Calculated properties

[r²SCAN] LiCuMnSe2 (space group P3m1): mean atomic volume = 19.0 Å³ per atom
[r²SCAN] Ni3Pd4Cu (space group No. 99): mean atomic volume = 12.9 Å³ per atom
[r²SCAN] MgRu (space group No. 4): mean atomic volume = 16.0 Å³ per atom
[r²SCAN] ScMnNi4 (space group F-43m): mean atomic volume = 12.7 Å³ per atom
[r2SCAN+rVV10] RhSb (space group No. 62), ISPIN = 1: mean atomic volume = 18.4 Å³ per atom [observed: RhSb (Pnma): volume = 18.23 Å³/atom (diffraction)]
[r²SCAN] Zr5NbC5 (space group No. 12): mean atomic volume = 13.8 Å³ per atom
[r²SCAN] MgS (space group No. 131): mean atomic volume = 23.1 Å³ per atom [observed: MgS (Fm-3m): volume = 17.61 Å³/atom (diffraction)]
[r²SCAN] AgCuAl2O4 (space group No. 187): mean atomic volume = 10.5 Å³ per atom
[r2SCAN+U] NiZrF6 (space group No. 148): mean atomic volume = 14.3 Å³ per atom
[r²SCAN] CaMg5Zn3P6 (space group No. 157): mean atomic volume = 18.9 Å³ per atom
[r²SCAN] Cr5B (space group No. 59): mean atomic volume = 11.3 Å³ per atom
[r2SCAN+rVV10] In2SnO5 (space group No. 15): mean atomic volume = 12.8 Å³ per atom
[r²SCAN] Ba3Ca2O5 (space group No. 75): mean atomic volume = 19.1 Å³ per atom
[r2SCAN+U] Mn2MoO6 (space group No. 162): mean atomic volume = 10.3 Å³ per atom
[r²SCAN] Eu3Dy2Si3 (space group No. 62): mean atomic volume = 26.8 Å³ per atom
[r²SCAN] SrTaCu2As3 (space group No. 17): mean atomic volume = 21.3 Å³ per atom